Simulation summary

Cu2 Pt1 (P21/m, #11) by DFT-PBEsol => cell volume per atom 12.8 Å³/atom
Cd4Hg4Te3SSe4 (R3m) by DFT-PBE => cell volume per atom 32.5 Å³/atom
Br1 Cl5 Cs2 Ti1 (I4mm, #107) by PET-MAD-S 1.6+D3(BJ) (machine-learned potential) => cell volume per atom 29.9 Å³/atom
Cd3 Se1 Te3 Zn1 (R3m, #160) by DFT (LDA) => cell volume per atom 29.8 Å³/atom
In1 Pt1 Sn1 (Pmmn, #59) by DFT-PBEsol => cell volume per atom 21.9 Å³/atom
TiSnTaS6 (R3) by rev-vdW-DF2 => cell volume per atom 21.1 Å³/atom
rock-salt NaBr by PET-OMat-S (machine-learned potential) => cell volume per atom 27.5 Å³/atom [observed: volume = 26.64 Å³/atom (diffraction)]
BaAg2As2 (I4/mmm) by PET-OMAD-S (machine-learned potential) => cell volume per atom 22.7 Å³/atom [observed: volume = 23.02 Å³/atom (295 K, diffraction)]
Al1 In1 N1 Sb1 (P3m1, #156) by WC => cell volume per atom 21.8 Å³/atom
monoclinic As2Se3 (P21/c) by PBE+D3(BJ) => cell volume per atom 24.1 Å³/atom [observed: volume = 25.62 Å³/atom (diffraction)]
Cd3 S2 Se2 Zn1 (R3m, #160) by PET-OMat-S (machine-learned potential) => cell volume per atom 26.4 Å³/atom
Hf2Ti2NbN5 (Imm2) by DFT-r2SCAN => cell volume per atom 10.7 Å³/atom
rhombohedral GeSb2Te4 by rev-vdW-DF2 => cell volume per atom 31.1 Å³/atom
CaZn5B2N6 (I4/mmm) by DFT-PBE => cell volume per atom 11.5 Å³/atom
chalcopyrite CuInS2 by DFT-PBE => cell volume per atom 21.9 Å³/atom [observed: volume = 21.04 Å³/atom (diffraction)]
Cd4 Hg3 Mg1 S4 Se4 (P3m1, #156) by DFT-PBEsol => cell volume per atom 26.5 Å³/atom
Al2 B1 In2 P5 (Cm, #8) by SevenNet-0 (machine-learned potential) => cell volume per atom 20.5 Å³/atom
KNaPd4O6 (R3m) by MACE-MPA-0 (machine-learned potential) => cell volume per atom 16.6 Å³/atom
Ca3 O6 W1 (P21/c, #14) by MACE-MPA-0 (machine-learned potential) => cell volume per atom 13.4 Å³/atom [observed: volume = 12.91 Å³/atom (diffraction)]
xenotime-type LuAsO4 by DFT-PBEsol => cell volume per atom 12.5 Å³/atom [observed: volume = 12.53 Å³/atom (diffraction)]
SnGe2SiO8 (P-1) by PBEsol+D3 => cell volume per atom 9.8 Å³/atom
Ag1 Bi1 O1 Te1 (P4/nmm, #129) by DFT-PBEsol => cell volume per atom 20.5 Å³/atom
tetragonal BaNi2As2 by DFT-PBE => cell volume per atom 20.7 Å³/atom
Cd1 Hg1 Te2 (P3m1, #156) by Stillinger-Weber (force field) => cell volume per atom 33.8 Å³/atom
Cr1 Ge1 Mo1 Si1 (P21, #4) by MACE-MPA-0 (machine-learned potential) => cell volume per atom 14.4 Å³/atom
zinc-blende MgS by MACE-MPA-0 (machine-learned potential) => cell volume per atom 23.2 Å³/atom [observed: MgS (Fm-3m): volume = 17.61 Å³/atom (diffraction)]
Co1 Fe4 (R-3m, #166) by MEAM (force field) => cell volume per atom 11.6 Å³/atom
Al2 Ga1 In2 P5 (Cm, #8) by DFT-PBE => cell volume per atom 22.9 Å³/atom
La9 Pd5 Pt1 (P1, #1) by DFT-PBEsol => cell volume per atom 26.7 Å³/atom
K1 S2 Y1 (R-3m, #166) by r²SCAN+D3(BJ) => cell volume per atom 25.4 Å³/atom [observed: volume = 25.54 Å³/atom (293 K, diffraction)]
C2 Ge1 O4 Si3 (C2, #5) by MACE-MPA-0+D3(BJ) (machine-learned potential) => cell volume per atom 12.2 Å³/atom
WSTe (R3m) by MACE-MPA-0+D3(BJ) (machine-learned potential) => cell volume per atom 21.2 Å³/atom